DFT results

Q: What does r2SCAN+U+rVV10 give for a (131)-oriented kagome-staircase V2Mn3O8 surface?
A: The surface energy γ is 1.0 J/m².

Q: What does r2SCAN+U give for MnSnTeO6 (P321)?
A: The modulus of elasticity in shear is 66 GPa and the Young modulus is 173 GPa.

Q: What does r²SCAN give for a (100)-oriented Ta3Y2Ge4 surface (P2_1/c) (remark: on (100), with the saddle 0.73 eV below the gas)?
A: The energy barrier for dissociating gaseous H2O on the surface (r²SCAN) is 0.00 eV.

Task: estimate the RPBE result for a (010)-oriented Au2Ge surface (Cmmm).
Answer: E_ads(N) from RPBE 1.72 eV

Task: estimate the r²SCAN result for In3La9O2 (P-3m1).
Answer: elongation ratio of the Wulff shape 1, flatness of the equilibrium crystal habit 1.01, Wulff area ratio A_{hkl}/A_total for the dominant form 39 %, weighted surface energy γ̄ (Wulff shape) 0.806 J/m², formation energy of a 5 nm nanoparticle -1.008 eV atom⁻¹ and sphericity Ψ of the equilibrium particle shape 0.94

Q: What does r²SCAN give for a (01-12)-oriented CoFeSi surface (P-3m1)?
A: The surface energy γ is 2.1 J/m².

Task: estimate the r2SCAN+rVV10 result for SrScPt (P4/nmm).
Answer: theoretical VBM–CBM gap 0.0 eV

Q: What does HSEsol give for Al8Mg16CuAg7Te32 (I-42m)?
A: The formation enthalpy is -0.7 eV atom⁻¹.

Q: What does r2SCAN+rVV10 give for MgCaSb (I4/mmm)?
A: The volume is 26 Å³ per atom.

Task: estimate the r2SCAN+rVV10 result for SnZrSrBaO6 (P4/nmm).
Answer: formation enthalpy -3.1 eV atom⁻¹

Q: What does r²SCAN give for Al5CuSe8 (F-43m)?
A: The high-frequency dielectric constant ε_∞ (r2SCAN) is 7.40.

Task: estimate the r²SCAN result for Al31ZnV64C32 (P-6m2).
Answer: net spin moment 0.0 μB per atom

Task: estimate the LDA result for Ta2HfN (P4/nmm) (compare: mixture).
Answer: band gap calculated within the local density approximation 0.00 eV

Q: What does r2SCAN+rVV10 give for ordered Ge0.875Si0.125 (P-43m)?
A: The modulus of elasticity in shear is 57 GPa and the Young modulus is 138 GPa.

Task: estimate the r²SCAN result for a (112)-oriented tetragonal V2O5P surface.
Answer: electron work function 4.3 eV

Q: What does r²SCAN give for Ca3MoO6 (P21/c)?
A: The weighted surface energy γ̄ (Wulff shape) is 1.05 J/m², the Wulff area ratio A_{hkl}/A_total for the dominant form is 23 %, the flatness of the equilibrium crystal habit is 1.03, the elongation ratio of the Wulff shape is 1.01, the sphericity Ψ of the equilibrium particle shape is 0.945 and the formation energy of a 5 nm nanoparticle is -2.839 eV atom⁻¹.

Task: estimate the r²SCAN result for PdF3 (P321).
Answer: elongation ratio of the Wulff shape 1, flatness of the equilibrium crystal habit 1.09, Wulff area ratio A_{hkl}/A_total for the dominant form 53 %, weighted surface energy γ̄ (Wulff shape) 0.408 J/m², formation energy of a 5 nm nanoparticle -1.365 eV atom⁻¹ and sphericity Ψ of the equilibrium particle shape 0.89

Measurements on SbAsO4 (P21/m) find a volume of 14.65 Å³/atom (diffraction).
Task: estimate the r2SCAN+rVV10 result for SbAsO4 (P2_1/m).
Answer: volume 15 Å³ per atom

Q: What does r2SCAN, against HSE06's band edges give for a Li interstitial in TiLu2O5 (Cmcm)?
A: The donor level below the CBM is 0.94 eV and the deepest defect level measured from the nearest band edge is 0.94 eV.

Measurements on Ag2CdSiS4 (Pmn21) find a band gap of 2.56 eV (powder, diffuse reflectance).
Q: What does HSE06 give for Ag2CdSiS4 (I-42m)?
A: The theoretical VBM–CBM gap is 2.1 eV.

Task: estimate the HSE06 result for SnAu3P7 (P2_1/m).
Answer: theoretical VBM–CBM gap 0.5 eV

Task: estimate the r²SCAN result for Ta12PtBi3O36 (P1) (remark: the magnetic order is undecided).
Answer: net spin moment 0.0 μB per atom

Task: estimate the r²SCAN result for PtNiLa2 (Amm2).
Answer: modulus of elasticity in shear 18 GPa and Young modulus 51 GPa

Task: estimate the r²SCAN result for tetragonal double perovskite TaHoBa2O6.
Answer: calculated density 7.94 g/cc and energy relative to competing phases -89 meV atom⁻¹